| formula | space group | case | theory | calculated E_gap [eV] | lab value |
|---|---|---|---|---|---|
| Be2 Cd3 Hg3 S12 Zn4 | Cm | - | DFT (LDA) | 0.6 | - |
| ordered Si0.5Ge0.5 (100) | I-4m2 | 5.9 Å thick hydrogen-passivated film | PBE0@PBE | 2.8 | Si0.5Ge0.5 (alloy, amorphous): optical gap = 1.43 eV (film, hydrogenated a-Si,Ge:H, about 50 at.% Ge, magnetron sputtered, Tauc plot) |
| ScVAl2 | Pmmm | - | RPBE | 0.0 | - |
| Br2 Cs2 I4 Sn1 (101) | I4/mmm | 13.6 Å thin film | HSE06@PBE | 1.4 | Br2 Cs2 I4 Sn1 (alloy, Fm-3m): band gap = 1.4 eV (film, from diffuse reflectance spectra) |